Computed values

With LDA, we obtain for WSTe (P2/m) a mean atomic volume of 20 Å³ per atom. With PET-MAD-S 1.6 (machine-learned potential), we obtain for In2TiF6 (P-3m1, no. 164) (+0.8% [1-100] uniaxial strain) a mean atomic volume of 16 Å³ per atom. With r²SCAN+rVV10, we obtain for NbRuN (P4/nmm) a mean atomic volume of 12 Å³ per atom. With HSE06, we obtain for Ta6W5Al (Immm, no. 71) a mean atomic volume of 17 Å³ per atom. With PBEsol, we obtain for D019 Fe3Ga (P63/mmc) (+3% biaxial strain in the (0001) plane) a mean atomic volume of 12 Å³ per atom. When unstrained Fe3Ga (Pm-3m) is measured, the volume is 12.45 Å³/atom (diffraction). Calculations on AgCl3 (R-3m) with PBEsol yield a mean atomic volume of 25 Å³ per atom. Calculations on ordered AlP0.625As0.375 (Amm2, no. 38) with PBEsol yield a mean atomic volume of 21 Å³ per atom. Calculations on HfMn2P2 (I4/mmm, no. 139) with optPBE-vdW yield a mean atomic volume of 13 Å³ per atom. Calculations on ZnTe (P6422, no. 181) (under biaxial strain of -2% in the (10-10) plane) with MACE-MPA-0 (machine-learned potential) yield a mean atomic volume of 26 Å³ per atom. As measured, unstrained ZnTe (F-43m) has a volume of 28.08 Å³/atom (diffraction). Calculations on Mo3ReS6Te2 (Cm, no. 8) (at 2 GPa) with rev-vdW-DF2 yield a mean atomic volume of 19 Å³ per atom. With PET-MAD-S 1.6 (machine-learned potential), we obtain for LuSe2 (C2/m) a mean atomic volume of 27 Å³ per atom. With PBEsol, we obtain for Nb2Co2GeSi (Pmc21, no. 26) (at 4 GPa) a mean atomic volume of 13 Å³ per atom. With r²SCAN+rVV10, we obtain for ordered ZrSe1.2Te0.8 (P-3m1, no. 164) (under biaxial strain of +0.5% in the (0001) plane) a mean atomic volume of 28 Å³ per atom. Calculations on Rh3NiAl6 (Amm2, no. 38) (at 12 GPa) with CHGNet 0.3.0 (machine-learned potential) yield a mean atomic volume of 13 Å³ per atom. Calculations on Sr2UCdO6 (Fm-3m, no. 225) with SevenNet-l3i5 (machine-learned potential) yield a mean atomic volume of 16 Å³ per atom. With r²SCAN, we obtain for ordered Cd0.25Hg0.75Te (Pmn21, no. 31) (under biaxial strain of -0.75% in the (001) plane) a mean atomic volume of 35 Å³ per atom. Calculations on Cd2Hg2ZnSe5 (I-4m2, no. 119) (+2% [001] uniaxial strain) with r²SCAN yield a mean atomic volume of 28 Å³ per atom. Calculations on ordered Hg0.75Zn0.25Te (Pc, no. 7) with WC yield a mean atomic volume of 32 Å³ per atom. Calculations on CrTi2SiC4 (P3m1, no. 156) with PET-OMat-S (machine-learned potential) yield a mean atomic volume of 12 Å³ per atom. Calculations on AlB2-type VB2 (P6/mmm) with LDA yield a mean atomic volume of 7 Å³ per atom. Experiment gives VB2 (P6/mmm) a volume of 7.93 Å³/atom (295 K, diffraction). With r²SCAN, we obtain for IrCo6 (R-3m) a mean atomic volume of 12 Å³ per atom. Calculations on Fe3NiSi4 (R3, no. 146) with SevenNet-l3i5 (machine-learned potential) yield a mean atomic volume of 11 Å³ per atom. With PET-OMat-S (machine-learned potential), we obtain for Co4RhNiAl6 (Imm2) a mean atomic volume of 12 Å³ per atom. Calculations on Si8Ge3C3Sn2 (Pm) (at 1.5 GPa) with PBEsol yield a mean atomic volume of 17 Å³ per atom. With PBEsol, we obtain for CoRu2Al2 (Imm2, no. 44) a mean atomic volume of 13 Å³ per atom. With PBEsol, we obtain for KTlInF7 (Immm, no. 71) (Imm2 atomic arrangement with 100% mixed pairs) a mean atomic volume of 16 Å³ per atom. With SevenNet-0 (machine-learned potential), we obtain for TiVO4 (Pmc21, no. 26) a mean atomic volume of 17 Å³ per atom. Calculations on LaFeSe3 (Pnma, no. 62) (NSP calculation) with PBEsol yield a mean atomic volume of 20 Å³ per atom. With PET-OMat-S (machine-learned potential), we obtain for HfTe (P63/mmc, no. 194) a mean atomic volume of 23 Å³ per atom. With PET-MAD-S 1.6 (machine-learned potential), we obtain for W3GaC2 (P63/mmc) (-2.4% biaxial strain in the (0001) plane) a mean atomic volume of 12 Å³ per atom. With HSE06, we obtain for Fr2NaLiSe2 (P-4m2, no. 115) a mean atomic volume of 33 Å³ per atom. With r²SCAN+rVV10, we obtain for YCr2AlO6 (R3) (R3 order with 12% unlike pairs) (remark: not the ground state) a mean atomic volume of 10 Å³ per atom.